Simulation summary

We ran DFT (PBE) on AgAu2 (space group Immm) (-4.5% biaxial strain in the (001) plane) (remark: doubtful) and found that its Fermi-surface average of v_F is 11.78 10⁵ m/s.
When PdPtGeSi (space group P4mm) is calculated with DFT (PBEsol), the density is 11.18 g cm⁻³, the mean nearest-neighbour (NN) spacing is 2.477 Å, the a-axis length is 3.454 Å, the lattice parameter c is 5.005 Å and the mean bond length between the Pt site and its 10 nearest neighbours is 2.719 Å.
We ran TPSS on ordered PdSe1.5S0.5 (space group P21) and found that its calculated band gap E_g is 0.00 eV.
We ran DFT (PBEsol) on HfTiN (space group Cmmm) (+3% biaxial strain in the (001) plane) and found that its density of electronic states g(E) within roughly 0.2 eV on either side of the Fermi level is 0.468 states/eV per atom, its total energy per atom referenced to zero strain is 31.98 meV per atom and its ⟨σ_∥⟩ (tension positive) is 12.10 GPa.
We ran DFT (PBEsol) on KAuH2O2 (space group Pm) and found that its volume per atom is 12.8 Å^3/atom.
When SrSnHf2O6 (space group Pmm2) is calculated with MACE-MPA-0 (machine-learned potential), the volume per atom is 14.5 Å^3/atom.
When MnCoNiAl (space group P4mm) is calculated with DFT (PBEsol), the a-axis length is 2.887 Å, the lattice parameter c is 5.563 Å, the density is 7.149 g cm⁻³, the mean nearest-neighbour (NN) spacing is 2.461 Å, the d_min(Mn–first shell) is 2.447 Å and the maximum first-shell Mn–neighbour separation r_max is 2.887 Å.
When ordered Hf0.5Zr0.5N (space group P3m1) is calculated with DFT (PBE) (remark: doubtful: it includes the strain energy of another functional's geometry), the energy relative to the P-6m2 ordering with 25% unlike pairs is -0.070 meV per atom.
When CaMgHf2P4 (space group P4/mmm) is calculated with DFT-LDA, the volume per atom is 18.2 Å^3/atom.
We ran HSE06 hybrid DFT on Ruddlesden-Popper Sr2TiO4 (space group I4/mmm) (+2% biaxial strain in the (110) plane) and found that its calculated smallest direct gap is 3.562 eV.
We ran DFT (PBE) on ZrTaC (space group R3m) (remark: doubtful: it includes the strain energy of another functional's geometry) and found that its formation enthalpy is -0.57 eV atom⁻¹.
When GdGa2AlO6 (space group Cm) is calculated with MACE-MPA-0 (machine-learned potential), the modulus of rigidity (Hill average) is 42.69 GPa, the Young's modulus (Voigt–Reuss–Hill average) is 114.8 GPa, the polycrystalline Poisson's ratio ν (Hill average) is 0.344, the aggregate compressional wave velocity V_P is 5.570 km s⁻¹, the polycrystalline transverse sound velocity is 2.717 km s⁻¹ and the Debye temperature (elastic) is 396.4 K.
When CrMnNi2As2 (space group P-62m) (+1% biaxial strain in the (0001) plane) is calculated with PET-OMat-S (machine-learned potential), the volume per atom is 13.4 Å^3/atom.
When beta-BiI (space group C2/m) is calculated with PET-OMat-S+D3(BJ) (machine-learned potential), the volume per atom is 39.3 Å^3/atom. In the lab, BiI (C2/m) shows a volume of 39.78 Å³/atom (diffraction).
We ran PET-MAD-S 1.6 (machine-learned potential) on rhombohedral LaAlO3 (-2% biaxial strain in the (0001) plane) (remark: doubtful) and found that its volume per atom is 10.5 Å^3/atom. As measured, unstrained LaAlO3 (R-3c) has a volume of 11.05 Å³/atom (diffraction).
We ran HSE06@PBE on LaBiAl2O6 (space group I-42m) and found that its calculated smallest direct gap is 4.158 eV.